Calculated properties

crystal	symmetry	case	functional	remark	result	experiment
ordered TiSi0.5Ge0.5	Pmmm, #47	neutral missing Ge atom (v_{Ge}), 32-atom simulation cell	GGA-PBE	-	mean outward NN displacement Δr around the defect -0.042 Å; maximum host-atom displacement Δr_max 0.099 Å	-
zinc-blende GaP	F-43m	Sn substituting for Ga, 1 in 16	GGA-PBE	-	cell length a 5.547 Å; average distance from the dopant site to its 4 nearest neighbors 2.557 Å; volume change per atom 2.386 %	-
YSc4N5	C2/m, #12	-	MACE-MPA-0 (machine-learned potential)	-	formation energy per atom -1.88 eV/atom	-
β-Ge3N4	P6_3/m, #176	(0001) face, 7.7 Å thin film	PBE0@PBE	-	theoretical band gap 2.80 eV	-
MoNi4	I4/m	(110) surface, 8.1 Å film	LDA	-	work function Φ 4.58 eV	-
body-centered cubic Nb	-	-	AM05	-	V/N 17.4 Å^3/atom	volume = 18.07 Å³/atom (diffraction)
Ga2CO	P3m1, #156	-	GGA-PBEsol	without LO-TO splitting	ω_max(Γ) 653 1/cm	-
ordered LiBr0.75Cl0.25	Pm-3m, #221	-	GGA-PBE	-	V/N 20.0 Å^3/atom	-
WMoGeSi3	P4mm, #99	neutral Si on the Ge site (Si_{Ge}), 24-atom simulation cell	GGA-PBE	-	DOS near EF (about ±0.4 eV) 0.142 states/eV per atom	-
gamma-Ni	-	(001) face, 8.7 Å thin film	GGA-PBE	doubtful	total magnetic moment per atom 0.65 μB per atom	-
SnSSe	P3m1, #156	-	PBE+D3(BJ)	-	CBM effective mass 0.32 mₑ	-
Nb2S5	C2, #5	(100) face, 7.8 Å thin film	GGA-PBE	-	CBM depth below vacuum 5.32 eV	-
ThIrGa	P31m, #157	Ru-for-Ir substitution (Ru_{Ir}) (next to 3 Ga and 6 Th), 1 out of 9	r²SCAN	-	DOS near EF (about ±0.4 eV) 0.599 states/eV per atom	-
PtPd	I4_1/amd, #141	(110) face, 7.0 Å thin film	GGA-PBE	-	surface formation energy 1.75 J m⁻²	-
marcasite-type RuSb2	-	neutral Sb on the Ru site (Sb_{Ru}), +0.8% biaxial (001) strain, 24-atom supercell, Ru-rich conditions	GGA-PBE	-	defect formation energy 3.40 eV	-
ordered W0.5Mo0.5Se2	-	neutral missing Mo atom (v_{Mo}) in a sheet, 36-atom simulation cell, with respect to the elemental phases	RPBE	doubtful: it includes the strain energy of another functional's geometry	defect formation energy 5.56 eV	-
W3GeSi5	Fmm2, #42	-	GGA-PBEsol	-	DOS near EF (about ±0.4 eV) 0.150 states/eV per atom	-
AlHf2VO8	I-4	neutral Hf vacancy (site 1 of 2), 24-atom cell, from the pure elements	GGA-PBE	-	defect formation energy 15.62 eV	-
PdIr	R-3m, #166	(10-11) face, 9.4 Å thin film	GGA-PBEsol	-	DOS near EF (about ±0.2 eV) 1.328 states/eV per atom	-
Si2CGe	R3m	neutral Si-on-C antisite, 28-atom cell, from the pure elements	GGA-PBE	doubtful: it includes the strain energy of another functional's geometry	defect formation energy 0.09 eV	-
SiSe2	-	two-dimensional (2D) nanosheet	GGA-PBEsol	-	theoretical band gap 2.64 eV	-
GaAl4P3As2	R3m	(11-20) surface, 7.9 Å film	WC	-	ionization energy 5.39 eV	-
HgMg3S3Se	P3m1, #156	(11-20) face, 8.3 Å thin film	WC	-	CBM depth below vacuum 3.73 eV	-
Hf3TiO8	I-42m	-	GGA-PBE	-	cell length a 5.050 Å; unit cell dimension c 10.52 Å	-
Ti4NbN5	I4/m, #87	(100) face, 10.2 Å thin film	r²SCAN	-	work function Φ 2.90 eV	-
ordered CdSe0.5Te0.5	R3m, #160	-	HSE06@PBE	-	theoretical band gap 0.91 eV	-
alpha-cristobalite SiO2	P41212	(001) surface, 7.0 Å film	GGA-PBEsol	-	CBM depth below vacuum 4.51 eV	SiO2 (amorphous): electron affinity = 0.9 eV (298 K)
chlorargyrite (AgCl)	-	neutral Ag interstitial (Ag_{i}), Ag-rich limit, 32-atom supercell	r²SCAN	doubtful: it includes the strain energy of another functional's geometry	defect formation energy 1.75 eV	-
Ga2Al3Sb5	C2	(100) surface, 9.7 Å film	PW91	-	ionization energy 4.48 eV	-
Hg5Se2Te3	R3m	-	GGA-PBE	-	cell length a 4.599 Å; unit cell dimension c 56.22 Å; density ρ 7.467 g/cm³; average distance from each atom to its closest neighbor 2.776 Å; closest atom–atom distance 2.701 Å	-
MgCdZnO3	P3m1, #156	(11-20) face, 6.7 Å thin film	GGA-PBE	-	CBM depth below vacuum 4.23 eV	-
ScZrGa2	Pmmm, #47	(110) face, 9.6 Å thin film	GGA-PBEsol	-	DOS near EF (about ±0.2 eV) 0.890 states/eV per atom	-